Within DFT (r2SCAN), zinc at the tin position (Zn_Sn) in Ti₃Sn (#221) (25% Zn doping) is found to have a unit-cell parameter a of 4.115 angstrom, an avg. dopant–NN distance (12 neighbors) of 2.872 angstrom and a relative change in volume per atom of -2.816 %.

Magnesium at the gallium position (Mg_Ga) (site 3 of 4) in InGa₄P₄As (#44) (sublattice concentration 1/12) was studied in DFT (r2SCAN), where its unit-cell parameter a equals 3.968 angstrom, its b equals 3.919 angstrom, its c-axis length equals 28.31 angstrom, its avg. dopant–NN distance (4 neighbors) equals 2.525 angstrom and its relative change in volume per atom equals 1.077 %.

Cd₄SSe₂Te (#38) was studied in hybrid DFT (HSE06), where its unit-cell parameter a equals 4.372 angstrom, its b equals 8.757 angstrom, its c-axis length equals 12.37 angstrom, its density equals 5.380 g cm⁻³, its mean nearest-neighbour distance equals 2.629 angstrom and its Cd–neighbour distance averaged over the 4 closest atoms equals 2.682 angstrom.

Gallium at the copper position (Ga_Cu) in stannite CZGS (sublattice concentration 1/10) was studied in DFT (r2SCAN), where its unit-cell parameter a equals 5.342 angstrom, its c-axis length equals 10.67 angstrom, its avg. dopant–NN distance (4 neighbors) equals 2.296 angstrom and its relative change in volume per atom equals 2.760 %.

Ca₂SnO₄ (calcium orthostannate) (#55) was studied in hybrid DFT (HSE06), where its unit-cell parameter a equals 5.737 angstrom, its b equals 9.741 angstrom and its c-axis length equals 3.260 angstrom. In experiments on Ca2SnO4 (Pbam), a = 5.75, b = 9.699, c = 3.266 Å (orthorhombic Pb2PtO4-type, powder XRD, on the paper's own axes).

Ca₃ZnO₄ (#31) was studied in hybrid DFT (HSE06), where its unit-cell parameter a equals 7.640 angstrom, its b equals 6.627 angstrom and its c-axis length equals 4.794 angstrom.

Aluminum at the polonium position (Al_Po) in Cs₂PoBr₆ (#225) (sublattice concentration 1/4) was studied in DFT (r2SCAN), where its unit-cell parameter a equals 11.06 angstrom, its avg. dopant–NN distance (6 neighbors) equals 2.503 angstrom and its relative change in volume per atom equals -2.468 %.

Within DFT (r2SCAN), zirconium at the vanadium position (Zr_V) in VCuAl (#129) (sublattice concentration 1/8) is found to have a unit-cell parameter a of 3.108 angstrom, a c-axis length of 8.508 angstrom, an avg. dopant–NN distance (14 neighbors) of 2.863 angstrom and a relative change in volume per atom of 3.636 %.

Within DFT (r2SCAN), Pt2NiAl3 (P-4m2) is found to have a unit-cell parameter a of 4.067 angstrom and a c-axis length of 5.971 angstrom.

In5GaSe3S3 (P3m1) was studied in HSE06+D3, where its unit-cell parameter a equals 3.900 angstrom and its c-axis length equals 25.17 angstrom.

ZrCu₂Zn (#225) was studied in DFT (r2SCAN), where its unit-cell parameter a equals 6.161 angstrom. Experimentally, it has a = 6.18 Å (diffraction).

Within DFT (r2SCAN), In₂BiTe (#63) is found to have a unit-cell parameter a of 4.674 angstrom, a b of 18.29 angstrom, a c-axis length of 6.221 angstrom, a density of 7.070 g cm⁻³, a mean nearest-neighbour distance of 2.976 angstrom and a shortest interatomic distance of 2.913 angstrom.

Within hybrid DFT (HSE06), K2AgCoH6 (P-3m1) is found to have a unit-cell parameter a of 5.668 angstrom, a c-axis length of 5.120 angstrom, a density of 2.926 g cm⁻³, a mean nearest-neighbour distance of 1.854 angstrom and a shortest interatomic distance of 1.558 angstrom.

Within DFT (PBEsol), Pb₂Sn₄S₃Se₃ (#10) is found to have a unit-cell parameter a of 7.207 angstrom, a b of 4.168 angstrom and a c-axis length of 10.22 angstrom.

TiZrNiSi₃ (#6) was studied in DFT (r2SCAN), where its unit-cell parameter a equals 3.621 angstrom, its b equals 3.611 angstrom, its c-axis length equals 7.182 angstrom, its density equals 5.153 g cm⁻³, its mean nearest-neighbour distance equals 2.567 angstrom and its Ti–neighbour distance averaged over the 10 closest atoms equals 2.590 angstrom.

In substituting for Al in Sr2Pd4Zn3Al (P-4m2) (1 in 4) was studied in DFT (r2SCAN), where its unit-cell parameter a equals 4.339 angstrom, its c-axis length equals 10.55 angstrom, its avg. dopant–NN distance (4 neighbors) equals 2.695 angstrom and its relative change in volume per atom equals 0.971 %.